First-principles data

HSE06@PBE run on Ga2PAs (space group Cm) finished: computed minimum direct energy gap = 1.709 eV; vs experiment: GaP0.5As0.5 (alloy, F-43m): smallest direct gap 2.04 eV (polycrystal, 1e+17 carriers per cm³, 300 K, electroreflectance)
B3LYP run on trigonal ZrS₂ (space group P3̄m1, trigonal), under biaxial strain of -1% in the (0001) plane finished: computed minimum direct energy gap = 2.651 eV
rev-vdW-DF2 run on monoclinic MnPS₃ (space group C2/m, monoclinic), +2.4% biaxial strain parallel to (001), zero out-of-plane strain finished: computed minimum direct energy gap = 1.171 eV; vs experiment: unstrained MnPS3 (monoclinic, C2/m): band gap 3.0 eV
revPBE run on Cs2RbPb3I9 (space group P-3m1) finished: computed minimum direct energy gap = 1.468 eV
DFT-r2SCAN run on hexagonal Li3Sb (space group P63/mmc) finished: computed minimum direct energy gap = 2.279 eV; vs experiment: Li3Sb (Fm-3m): smallest direct gap 3.1 eV (film, optical)
HSE06@PBE run on wurtzite CdSe finished: computed minimum direct energy gap = 1.451 eV; vs experiment: band gap 1.7 eV (300 K)
PBE0 run on hexagonal LuPO₄ (space group P6₂22, hexagonal), using the CePO₄ cell parameters finished: computed minimum direct energy gap = 7.154 eV; vs experiment: unstrained LuPO4 (I41/amd): optical gap 8.6 eV (host exciton creation energy)
HSE06@PBE run on trigonal MgCdZnTe₃ (space group P3m1, trigonal), under biaxial strain of -0.5% in the (0001) plane finished: computed minimum direct energy gap = 1.695 eV
DFT-PBEsol run on Mg4ZnO5 (space group C2/m) finished: computed minimum direct energy gap = 3.803 eV
DFT-HSE06 run on cubic K₂AgAlCl₆ (space group Fm3̄m, cubic), under biaxial strain of -0.8% in the (001) plane finished: computed minimum direct energy gap = 3.626 eV
PW91 run on trigonal ScCu₂InO₄ (space group P3̄m1, trigonal), under biaxial strain of -3% in the (0001) plane finished: computed minimum direct energy gap = 1.089 eV
DFT-PBE run on hexagonal LiBaP (space group P6̄2m, hexagonal), under biaxial strain of +0.8% in the (0001) plane finished: computed minimum direct energy gap = 0.763 eV
HSE06@PBE run on cubic CdGa₂S₄ (space group Fd3̄m, cubic), uniaxial [001] strain of +2.4% finished: computed minimum direct energy gap = 2.482 eV; vs experiment: unstrained CdGa2S4 (thiogallate, I-4): smallest direct gap 3.25 eV (300 K, forbidden transition, optical)
WC run on tetragonal YNbO₄ (space group P4̄m2, tetragonal), under 6 GPa pressure finished: computed minimum direct energy gap = 2.230 eV; vs experiment: YNbO4 (monoclinic fergusonite, C2/c) at ambient pressure: band gap 4.56 eV (powder, 300 K, diffuse reflectance)
mBJ run on rhombohedral MgInAlO₄ (space group R3m, rhombohedral) finished: computed minimum direct energy gap = 4.814 eV
mBJ run on monoclinic ordered CdS₀.₅Se₀.₅ (space group Cm, monoclinic) finished: computed minimum direct energy gap = 2.226 eV
DFT-PBEsol run on monoclinic TaNb₂VO₁₀ (space group Pm, monoclinic), uniaxial [010] strain of +1% finished: computed minimum direct energy gap = 1.631 eV
HSE06@PBE run on Sn2SSe3 (space group P-3m1), -1% biaxial strain in the (0001) plane finished: computed minimum direct energy gap = 1.625 eV
DFT (LDA) run on monoclinic MgCd₄Zn₃O₈ (space group Pm, monoclinic), uniaxial [001] strain of -1.2% finished: computed minimum direct energy gap = 0.347 eV
PBE0@PBE run on tetragonal ordered Ge₀.₅Si₀.₅O₂ (space group I4₁/a, tetragonal), using the SnSiO₄ cell parameters finished: computed minimum direct energy gap = 3.394 eV
DFT-HSE06 run on BN (space group P-6m2) finished: computed minimum direct energy gap = 5.777 eV; vs experiment: BN (hexagonal (h-BN), P63/mmc): smallest direct gap 6.4 eV (film, 300 K, photocurrent spectroscopy)
revPBE+D3(BJ) run on SnSi2O6 (space group C2), +2.4% biaxial strain in the (100) plane, other dimensions held finished: computed minimum direct energy gap = 3.546 eV
DFT-PBEsol run on tetragonal TlYGe₂N₄ (space group I4̄, tetragonal) finished: computed minimum direct energy gap = 0.836 eV
GW (G₀W₀@LDA) run on zinc-blende ZnS (space group F4̄3m, cubic), under biaxial strain of +1% in the (111) plane finished: computed minimum direct energy gap = 3.033 eV; vs experiment: unstrained ZnS (F-43m): band gap 3.7 eV (295 K, optical transmission)
HSE06@PBE run on β-GaS (space group P6₃/mmc, hexagonal) finished: computed minimum direct energy gap = 2.446 eV; vs experiment: smallest direct gap 2.83 eV (single crystal, 298 K, peak position, possibly excitonic, reflection peak)
DFT (LDA) run on rhombohedral ScYO₃ (space group R3̄c, rhombohedral) finished: computed minimum direct energy gap = 3.432 eV
HSE06@PBE run on GeBi₂Te₄, 2D slab, -0.8% in-plane uniaxial strain perpendicular to the shortest lattice vector finished: computed minimum direct energy gap = 1.489 eV
DFT-HSE06 run on In3GaTeSe3 (space group P3m1), +2.4% biaxial strain in the (0001) plane, other dimensions held (remark: doubtful: the step to a band edge, which was taken from another method's bands, may not hold here) finished: computed minimum direct energy gap = 0.363 eV
GFN1-xTB (tight binding) run on trigonal WMoSSe₃ (space group P3m1, trigonal), under biaxial strain of +1.5% in the (0001) plane finished: computed minimum direct energy gap = 0.866 eV
DFT (LDA) run on Ge2SSe, sheet, +2% uniaxial strain in its plane, at right angles to a shortest lattice vector finished: computed minimum direct energy gap = 1.065 eV
GLLB-SC run on Sc2Ge2Te5 (space group P-3m1), -1% biaxial strain in the (11-20) plane finished: computed minimum direct energy gap = 1.157 eV
HSE06@PBE run on monoclinic HfSnS₃O (space group Cm, monoclinic), uniaxial [010] strain of +1.2% finished: computed minimum direct energy gap = 1.454 eV